CN in Pnnm, orthorhombic was studied in MACE-MPA-0+D3(BJ) (machine-learned potential) (remark: without LO-TO splitting), where its top zone-centre optical mode equals 1175 cm-1. Measurements on CN (Pbca) find a highest zone-centre phonon of 2340 cm⁻¹ (20 K, Raman spectroscopy).
BaCoPtP2 in I-4m2 (on the lattice of BaCoNiP2) was studied in SevenNet-l3i5 (machine-learned potential) (remark: without LO-TO splitting), where its top zone-centre optical mode equals 356 cm-1.
Within HSE, Ca2AgZn intermetallic in P4/mmm, tetragonal (remark: without LO-TO splitting) is found to have a top zone-centre optical mode of 181 cm-1.
strontium gold germanide (Sr2Au3Ge) in R-3m, rhombohedral (-0.75% biaxial strain in the (0001) plane) was studied in r²SCAN (remark: without LO-TO splitting), where its top zone-centre optical mode equals 152 cm-1.